Computed values

Formula  Symmetry  Functional  Formation energy [eV/atom]  measured
BaFS  C2/m  DFT-PBE  -2.66  -
barium metaphosphate  C2  DFT (r2SCAN)  -2.68  -
CoCs3FeO5  Ama2  r2SCAN+U  -1.49  -
CdPbSe4Tl2  I222  r2SCAN+rVV10  -0.46  -
AlMgSbSe  Pmn21  r2SCAN+rVV10  -0.79  -
tungsten dinitride  Pmmn  r2SCAN+rVV10  -0.27  -
AgGa3Ir2Th3  P-62m  DFT (r2SCAN)  -0.80  -
Mn2GeSe4  I-42m  DFT (r2SCAN)  -0.66  -
Al6Sc3Si2  C2/m  DFT-PBE  -0.47  -
Co2O4Tc  Imma  r2SCAN+U  -1.48  -
Pb2SiO4  C2  r2SCAN+rVV10  -1.97  Pb2SiO4 (phase not stated): formation enthalpy -2.0182 eV/atom (298 K)
Co2Cs2O10Sn3  C2/m  DFT (r2SCAN)  -1.61  -
TiFe2P  Fm-3m  DFT (r2SCAN)  -0.38  -
Ba4CrO12OsTc2  P4/mmm  r2SCAN+U  -2.46  -
Cu2GaLi7  Imma  DFT (r2SCAN)  -0.05  -
BrCl2CsSr  Cmcm  r2SCAN+rVV10  -2.55  -
F4HSc  R3  DFT (r2SCAN)  -3.36  -
Br6Cs2KSc  I4/m  r2SCAN+rVV10  -2.05  -
HgNa  Cmcm  DFT-PBE  -0.26  formation enthalpy -47.3 kJ/mol, or -0.245 eV/atom (powder, 291 K, calorimetry)
MnFeO(AsO4)  C2/c  r2SCAN+U  -1.69  -
ordered GeSe0.5S0.5  Pmc21  rev-vdW-DF2  -0.27  -
B7F3O9  R3  DFT-PBE  -2.46  -
CuNiO6Te2  P21/m  DFT (r2SCAN)  -0.99  -
Zr2Ni6Zn  C2/m  DFT (r2SCAN)  -0.40  -